PBEsol predicts that LuIn₄ (#11) has a mean distance from the Lu site to its 12 nearest neighbours of 3.224 Å. PBEsol predicts that YSc2Ge4 (Immm) has a density of states within about 0.2 eV of the Fermi level of 0.370 states/eV per atom, a shear modulus (Hill average) of 37.54 GPa, a Young's modulus (Hill average) of 98.48 GPa, a Poisson's ratio (Hill average) of 0.311, a longitudinal speed of sound in a polycrystal of 4.889 km/s and a transverse speed of sound in a polycrystal of 2.558 km/s. PET-OMat-S (machine-learned potential) gives MnPtPdSn (F-43m) (at 4 GPa) a volume of 16.2 Å³ per atom. PBEsol predicts that Sc₂SnN (#194) has a lowest optical phonon at the zone centre (negative if imaginary) of 64.18 cm⁻¹. rev-vdW-DF2 gives TaW₃Se₈ (#44) a volume of 20.9 Å³ per atom. HSE06 gives Zn₃STe₂ (#21) ((001) biaxial strain, ε = -0.75%) a longest distance from S to its first shell of neighbours of 2.456 Å and a strain normal to the (001) plane of 0.583 %. SG4 gives SnPtS₂Se₂ (#6) (remark: doubtful: it includes the strain energy of another functional's geometry) an energy of formation of -0.39 eV per atom. GW (G0W0@PBEsol) predicts that ScGe2BiTe5 (P3m1) (-3% biaxial strain in the (0001) plane) has a calculated smallest direct gap of 0.904 eV. r2SCAN predicts that Co₄As₄Te₃Se (#146) (remark: doubtful: two programs disagree under PBEsol) has a mean electron mass of 1.63 electron masses. PBEsol gives Mn2Cu9Sb (P4/mmm) (at 1.5 GPa) a lattice constant a of 3.751 Å, a lattice constant c of 10.75 Å, a density of 8.821 g/cm³, a mean distance to the nearest neighbour of 2.553 Å, a shortest distance from Mn to its first shell of neighbours of 2.529 Å and a longest distance from Mn to its first shell of neighbours of 2.653 Å. HSE06 gives Sn₃GeTe₄ (#13) an onset of strong absorption (10 per μm) of 0.906 eV, a reflectance at 589 nm of 72.30 %, a refractive index at 589 nm of 4.116, an extinction coefficient at 589 nm of 5.768, a refractive index at 193 nm of 1.337 and an extinction coefficient at 193 nm of 1.659. PBEsol gives NaGaBi (#12) (remark: doubtful) a volume of 28.4 Å³ per atom. PBEsol gives HfMnAu6 (C2/m) (+3.6% uniaxial strain along [010], other dimensions held) a mean distance to the nearest neighbour of 2.845 Å, a shortest distance from Hf to its first shell of neighbours of 2.879 Å and a longest distance from Hf to its first shell of neighbours of 2.980 Å. PBEsol gives TiCo₃Ni₂ (#38) a volume of 11.0 Å³ per atom. PBEsol gives HfTiNi₂Si₂ (#38) ((001) biaxial strain, ε = +3%) a density of states within about 0.2 eV of the Fermi level of 0.712 states/eV per atom, an energy relative to the unstrained cell of 16.77 meV/atom and a mean in-plane stress, positive in tension of 5.830 GPa. SOGGA11 gives MnNi2Sb (P4/mmm) (on the lattice of MnNi2As) a net moment of 0.00 μB per atom. When unstrained MnNi2Sb (Fm-3m) is measured, the saturation moment per atom is 0.805 μB (low-temperature magnetization). TASK predicts that GdAlH₆ (#166) has a largest spin moment on one atom of 6.753 μB. OFR2 gives In2Al2As3Sb (R3m) (on the lattice of In2Al2P3Sb) (remark: doubtful: the gap is so narrow that the bands may be crossed or inverted) a calculated smallest direct gap of 0.083 eV. r²SCAN+D3(BJ) gives C6H14O5 (C2) (at 4.5 GPa) a lowest optical phonon at the zone centre (negative if imaginary) of 73.07 cm⁻¹. r2SCAN predicts that LaBaO₂Br (#107) (lattice parameters set to LaPbO₂Br values) has an elastic constant C33 of 61.00 GPa, an elastic constant C44 of 12.68 GPa, a Poisson's ratio (Hill average) of 0.310, a longitudinal speed of sound in a polycrystal of 3.801 km/s, a transverse speed of sound in a polycrystal of 1.996 km/s and an elastic Debye temperature of 236.3 K. LDA predicts that MgCd₂Te₃ (#5) has a calculated smallest direct gap of 0.612 eV. HSE06 gives Ca₂Ir₄ZnSi₃ (#115) (lattice parameters set to Ca₂Ir₄ZnGe₃ values) a calculated band gap of 0.00 eV. HSE06 gives SiGe₃N₄O₂ (#1) ((001) biaxial strain, ε = +1.5%) a lattice constant a of 5.129 Å, a lattice constant b of 5.506 Å, a lattice constant c of 5.403 Å, a density of 4.076 g/cm³, a mean distance to the nearest neighbour of 1.729 Å and a shortest distance from N to its first shell of neighbours of 1.731 Å. r2SCAN gives WMo2CrC4 (Amm2) a density of states within about 0.4 eV of the Fermi level of 0.247 states/eV per atom.